Simulation summary

Within rVV10, tetragonal AlCuLaSi₂ in I4mm, No. 107 is found to have an electronic DOS in a window of about ±0.2 eV centered on the Fermi energy of 0.266 states/eV per atom. Within MACE-MPA-0 (machine-learned potential), hexagonal B₆Ti₂V in P6/mmm, No. 191 is found to have a second-order elastic constant C44 of 284.6 GPa, a Hill-averaged Poisson ratio of 0.161, a polycrystalline P-wave velocity of 11.80 km/s, a transverse acoustic velocity vT in polycrystalline form of 7.497 km/s and a θD^el of 1212 K. hexagonal MgMoN₂ in P6₃/mmc, No. 194 was studied in rSCAN, where its computed Eg^dir equals 1.754 eV. Within SCC-DFTB (tight binding), hexagonal diamond elemental silicon in P6₃/mmc, No. 194 (under biaxial strain of +1.5% in the (0001) plane) is found to have an energy difference ΔE with respect to the unstrained lattice of 6.293 meV per atom and an average in-plane normal stress (+ tensile, − compressive) of 3.234 GPa. Within GW (G₀W₀@r2SCAN), monoclinic In₃S₂Te in C2/m, No. 12 is found to have a computed bandgap energy of 1.68 eV. Within PET-OMat-S (machine-learned potential), hexagonal K₄Na₂PSb in P-6m2, No. 187 is found to have a B0 of 15 GPa. Within MEAM (force field), PdAl in P213 (-1% biaxial strain in the (001) plane) is found to have a lowest Γ-point phonon frequency excluding acoustic modes (imaginary reported as negative) of 91.06 cm-1. Within PBEsol, orthorhombic GeMgO₄Pb in Pmc2₁, No. 26 (same cell size and shape as CdPbGeO₄) is found to have an electronic DOS in a window of about ±0.4 eV centered on the Fermi energy of 0.121 states/eV per atom. tetragonal ordered Rb₁.₅K₀.₅Se in P-4m2, No. 115 was studied in PET-MAD-S 1.6 (machine-learned potential), where its B0 equals 15 GPa. ZrWMo in I4mm was studied in r2SCAN+rVV10, where its electronic DOS in a window of about ±0.2 eV centered on the Fermi energy equals 0.669 states/eV per atom and its average vF equals 5.144 10⁵ m/s. Within r²SCAN, monoclinic ordered Ge₀.₂₅Si₀.₇₅O₂ in C2/m, No. 12 is found to have a B0 of 297 GPa. Within PET-OMat-S (machine-learned potential), Ba3SrN4Br2 in P1 (remark: without LO-TO splitting) is found to have a highest Γ-point phonon frequency of 1267 cm-1. trigonal CsF₆RbTe in P3, No. 143 was studied in PBEsol+D3(BJ) (remark: doubtful), where its CBM effective mass equals 3.39 m0. Within PBEsol, rhombohedral AlGa₂InSb₄ in R3m, No. 160 is found to have an enthalpy of formation of -0.09 eV/atom. Ag2ZnHfTe4 in I-42m was studied in SCAN0, where its cell volume per atom equals 31.5 Å^3/atom. Within r²SCAN, SnHg5Se5Te in P3m1 is found to have an enthalpy of formation of -0.18 eV/atom. Within LDA, orthorhombic BrCl₅KV in Imm2, No. 44 (remark: doubtful: the gap is so narrow that the bands may be inverted) is found to have a CBM effective mass of 1.27 m0. orthorhombic As₂Ba₂Be in Cmc2₁, No. 36 was studied in HSE06, where its enthalpy of formation equals -0.99 eV/atom. Within PET-OMat-S (machine-learned potential), Ga2Al2N3P in P3m1 (-0.8% biaxial strain in the (0001) plane) (remark: without LO-TO splitting) is found to have a highest Γ-point phonon frequency of 712 cm-1. orthorhombic Al₂GaN₄Y in Pmm2, No. 25 was studied in HSE06 (remark: without LO-TO splitting), where its highest Γ-point phonon frequency equals 731 cm-1. cubic AuIn₂ in Fm-3m, No. 225 ([111] axis strained uniaxially by +1.6%) was studied in PBEsol+SOC, where its cell volume per atom equals 23.2 Å^3/atom. In experiments on unstrained AuIn2 (Fm-3m), the volume is 22.91 Å³/atom (diffraction). Within r²SCAN, triclinic IrSc₄ in P-1, No. 2 is found to have an electronic DOS in a window of about ±0.4 eV centered on the Fermi energy of 1.013 states/eV per atom and a largest normal-mode wavenumber at the simulation cell's Brillouin-zone center of 256.5 cm-1. Within HSE06, orthorhombic CdHg₂SeTe₃Zn in Pmm2, No. 25 is found to have a computed Eg^dir of 0.578 eV. monoclinic Br₂O₂Pb₄S in C2/m, No. 12 was studied in r²SCAN, where its lowest Γ-point phonon frequency excluding acoustic modes (imaginary reported as negative) equals 43.73 cm-1, its ⟨ε∞⟩ equals 6.122 and its static refractive index n(0) averaged over directions equals 2.474.